Simulation summary

Ce5V2O12 [C2/m, monoclinic] by r2SCAN+U => average volume per atom 13.8 Å3/atom
ZnNi3B4O10 [P1] by derived from displacements and Berry phases for the dielectric response (r2SCAN+U) => average polar-mode frequency ⟨ω⟩ 151 1/cm
MgHgSn2P4 (1 0 0) surface [I-4, tetragonal] by r2SCAN+rVV10 => ionization energy 5.29 eV
Ga4SnSb2Te [I-4, tetragonal] by r2SCAN meta-GGA => theoretical density 5.43 g cm⁻³, energy above the convex hull of competing phases 22 meV per atom
zircon-type scandium vanadate [I41/amd, tetragonal] by HSE06 hybrid DFT => calculated E_g^dir 4.16 eV [experiment: optical gap 3.49 eV (77 K, lowest band of the luminescence excitation spectrum)]
Ta3Be2 (1 1 1) surface [P4/mbm, tetragonal] by r2SCAN meta-GGA => E_surf 3.04 J m⁻²
MgHgSe2 (1 0 1) surface [I-42d, tetragonal] by r2SCAN+rVV10 => E_surf 0.55 J m⁻²
Hf3Te2 [I4/mmm] by r2SCAN+rVV10 => magnetic moment per atom 0.00 Bohr magnetons per atom